Cu<sub>6</sub>PtTe<sub>6</sub> (#162) / r²SCAN+rVV10 / magnetization M: 0.00 μB/atom
InSiAsO<sub>6</sub> (#163), neutral vacancy on the O sublattice, O-rich / HSE06 / E<sub>f</sub>: 4.40 eV
Ta<sub>2</sub>O<sub>5</sub> (#12) / PBEsol / formation enthalpy: -2.82 eV/atom; vs experiment: Ta2O5 (phase not stated): formation enthalpy = -2100 kJ/mol (298 K)
Th<sub>5</sub>Au<sub>2</sub>Bi (#140), neutral vacancy on the Bi sublattice, Bi-rich / r²SCAN+rVV10 / E<sub>f</sub>: 3.18 eV
Al<sub>2</sub>Hf<sub>5</sub>N<sub>3</sub>(01-18) surface (#166) / r2SCAN / surface energy σ: 1.93 J/m²
Ti5TcO12 (P-421m), (110) surface / r2SCAN / E<sub>vac</sub> − E<sub>VBM</sub>: 5.83 eV
Mg3V2O8 (R-3m) / a hybrid's calculation of manganese's light (HSE06 ΔSCF on r²SCAN+U's structure, scaled to measurement) / photon energy of Mn(II) emission: 1.56 eV
Hf<sub>2</sub>Ru (#164), neutral vacancy on the Hf sublattice / PBEsol / M<sub>tot</sub>(with vacancy) − M<sub>tot</sub>(pristine): 0.00 μB
GdLuGaAlO<sub>6</sub> (#4) / HSE06 / atomic volume: 10.6 Å3/atom
TiRh<sub>3</sub>Al<sub>2</sub> (#65) / r²SCAN-L / formation enthalpy: -0.99 eV/atom
Hg<sub>10</sub>GeTcSe<sub>4</sub>S<sub>8</sub> (#1) / r²SCAN+rVV10 / atomic volume: 26.1 Å3/atom
Pb<sub>2</sub>HfO<sub>4</sub> (#41) / r2SCAN / magnetization M: 0.00 μB/atom
RhPt2 (Immm) / r²SCAN+rVV10 / shear modulus G: 103 GPa / elastic modulus: 273 GPa
B<sub>2</sub>SeS (#160) / HSEsol / theoretical minimum direct energy gap: 4.17 eV / theoretical energy gap including spin-orbit interaction: 3.04 eV / theoretical density: 3.56 g cm⁻³ / energy relative to competing phases: 43 meV per atom
PtSnTe(010) surface (#29) / r²SCAN+rVV10 / workfunction: 5.02 eV
Hf<sub>4</sub>BN<sub>3</sub> (#221) / r2SCAN / magnetization M: 0.00 μB/atom
Pd<sub>2</sub>PtAl<sub>6</sub> (#140) / r2SCAN / magnetization M: 0.00 μB/atom
K<sub>2</sub>Sc<sub>6</sub>Te<sub>9</sub>(0001) surface (#189) / r²SCAN+rVV10 / surface energy σ: 0.34 J/m²
La3ScNi3Pt (Pmm2) / r2SCAN / theoretical density: 7.87 g cm⁻³ / cohesive energy (E<sub>coh</sub>): 4.95 eV/atom / Fermi-level density of states: 0.723 per eV per atom
Fe<sub>15</sub>Pd<sub>44</sub>P (#83) / r2SCAN / atomic volume: 14.4 Å3/atom
Ni<sub>8</sub>O<sub>9</sub> (#162) / r²SCAN+U / formation enthalpy: -1.10 eV/atom
ZrCo<sub>4</sub>Sn (#216) / r2SCAN / atomic volume: 13.9 Å3/atom
Na<sub>4</sub>Mg<sub>4</sub>CoBi<sub>3</sub> (#12) / r2SCAN / maximum atomic magnetic moment μ<sub>max</sub>: 1.94 μB / J<sub>s</sub>: 0.00 T / absolute spin polarisation at the Fermi level: 0.00 % / energy advantage of parallel spin alignment over the best alternative arrangement: -14 meV per magnetic atom
Th<sub>5</sub>N<sub>4</sub>H<sub>8</sub> (#12) / r2SCAN / magnetization M: 0.00 μB/atom